Calculated properties

ZrNbSi₂Sb₂ in P4mm by PBEsol -> C33 242.3 GPa, C44 113.3 GPa, Poisson's ratio from the Hill-averaged bulk and shear moduli 0.200, longitudinal sound speed in the polycrystalline material 6.071 km/s, transverse acoustic velocity vT in polycrystalline form 3.717 km/s, Debye temperature derived from elastic moduli 459.4 K
Sr₂MnSeO₆ in I4/m, on the lattice of Sr2MnTeO6 by r2SCAN -> frequency of the lowest Γ-point optical mode (negative values denote imaginary frequencies) -454.6 cm^-1
CaPd₂Ga₃ in P6/mmm by HSE12+SOC -> density of states within about 0.2 eV of the Fermi energy 0.353 states/eV per atom
CaRuRhP₂ in I4̄m2 by r2SCAN -> (ρλ)_c 15.44 10⁻¹⁶ Ω m²
Al3SbTe2 in Immm by PET-OMAD-S (machine-learned potential) -> bulk modulus 65 GPa
ScInSb2Se2Te4 in Pm by rVV10 -> density of states within about 0.2 eV of the Fermi energy 0.134 states/eV per atom, Hill shear modulus 14.47 GPa, VRH Young's modulus 38.05 GPa, Poisson's ratio from the Hill-averaged bulk and shear moduli 0.315
SrAl₂Te₄ in I422 by HSE06 -> calculated direct band gap 2.329 eV
TiZr₅ in C2/m by HSE06 -> E_f 0.18 eV/atom
C49 TiSi2 in Cmcm, +4.5% uniaxial strain along [001] by r2SCAN+D3(BJ)-ATM -> volume per atom 14.3 Å^3/atom; vs experiment: unstrained TiSi2 (Fddd): volume = 14.14 Å³/atom (diffraction)
GaAl3As3Sb in Cm by HSE06 -> volume per atom 24.4 Å^3/atom
Ta₃IrGa₅ in P6̄2m by LDA -> E_f -0.20 eV/atom
Ca₂ZnO₃ in Immm by LDA -> E_f -2.64 eV/atom